When a (101)-oriented CaCuN surface in P4_2/mmc is calculated with r2SCAN+rVV10, the work function is 2.50 eV.
We ran r2SCAN meta-GGA on InNi4Th in F-43m (remark: the magnetic order is undecided) and found that its largest atomic moment is 0.13 μB, its magnetisation is 0.05 T, its size of the spin polarisation at Fermi level is 14 % and its lead of parallel spins over the best other order is 1 meV per magnetic atom.
When ilmenite sodium bismuthate is calculated with r2SCAN meta-GGA, the volume is 14.3 Å³ per atom. In the lab, NaBiO3 (R-3) shows a volume of 14.31 Å³/atom (diffraction).
When HgZnSeS in P3m1 is calculated with r2SCAN meta-GGA, the electronic permittivity by r2SCAN is 7.58.
We ran r2SCAN meta-GGA on CaGdPt2 in Fm-3m and found that its density is 11.54 g/cm³, its energy above competing phases is 42 meV/atom, its cohesive energy is 5.46 eV/atom and its states at Fermi level is 0.42 per eV per atom.
We ran r2SCAN meta-GGA on CuLuS2 in P3m1 and found that its shear modulus is 40 GPa and its Young's modulus is 103 GPa.
When the (110) surface of dinickel phosphide (Ni2P) in Fm-3m (spin-restricted) is calculated with GGA-PBE, the work function is 4.76 eV.
When YNi2As2 in P4/nmm is calculated with r2SCAN meta-GGA, the magnetic moment is 0.00 μB per atom.
When Bi2GeO5 in Cmc21 is calculated with r2SCAN meta-GGA, the formation energy is -1.53 eV per atom.
We ran r2SCAN meta-GGA on Th2(CN2)N2 in P-3m1 and found that its density is 7.70 g/cm³ and its cohesive energy is 6.99 eV/atom.
When silver sulfide bromide (Ag3SBr) in R-3c is calculated with r2SCAN meta-GGA, the volume is 22.6 Å³ per atom.
We ran rev-vdW-DF2 on Cl3CuKTl in Cmcm and found that its volume is 25.7 Å³ per atom.
When O7Sn2Te in P2_12_12 is calculated with r2SCAN+rVV10, the density is 6.84 g/cm³, the energy above competing phases is 38 meV/atom and the cohesive energy is 4.48 eV/atom.
When NbS8TaW2 in Pmm2 is calculated with r2SCAN+rVV10, the density is 6.59 g/cm³, the energy above competing phases is 15 meV/atom, the cohesive energy is 5.76 eV/atom and the states at Fermi level is 0.37 per eV per atom.
We ran r2SCAN meta-GGA on the (11-21) surface of NiRhSi in P-62m (remark: on the NiSi side of (11−21), nearest to Ni) and found that its energy of CH4's fragments side by side in r2SCAN is -0.30 eV.
We ran GGA-PBE on Cu3Au-type InZr3 and found that its magnetic moment is 0.00 μB per atom.
We ran GGA-PBE on AsRu4Si in P2_1/m and found that its density is 10.23 g/cm³, its energy above competing phases is 87 meV/atom, its cohesive energy is 5.98 eV/atom and its states at Fermi level is 0.87 per eV per atom.
When beta-lithium orthovanadate is calculated with a fit to the RPA's screening (on r2SCAN's bands), the inverse range of the screening is 1.35 Å⁻¹.
When AlC2LiO6 in R-3 is calculated with r2SCAN meta-GGA, the magnetic moment is 0.00 μB per atom.
When a (001)-oriented AuLa2Pd surface in Pmma is calculated with RPBE, the adsorption energy of N by RPBE is -0.79 eV.
We ran r2SCAN meta-GGA on CaCl4Cs2 in I4/mmm and found that its volume is 35.8 Å³ per atom.
We ran DD-r2SCANH on rock salt calcium oxide and found that its excess of the least direct gap over the band gap by DD-r2SCANH is 0.43 eV.
When MoO5Sn in P-1 is calculated with r2SCAN meta-GGA, the formation energy is -1.92 eV per atom.
When an interstitial H atom in AcAl4 in I4/mmm is calculated with r2SCAN meta-GGA, the binding energy of one added H atom is -0.42 eV, the volume that one added H atom takes up is 4.3 Å³ and the change of the cell's net moment with one H atom added is 0.00 μB.